Calculated properties

Crystal; Symmetry; Case; Theory; Remark; Volume [Å³ per atom]; lab value
AlBN₂; P3m1; -2% isotropic strain within the (0001) plane; PET-MAD-S 1.6 (machine-learned potential); -; 8; -
hcp cobalt metal; -; -; r2SCAN+rVV10; -; 10; volume 11.07 Å³/atom (diffraction)
AlGa₂PAs₂; Imm2; -; r²SCAN; -; 22; -
La₂FeAlO₆; I4/m; +3% isotropic strain within the (110) plane; GGA-PBE; doubtful: the cells may be in different spin or electronic states, so their differences needn't come from the stated change; 12; -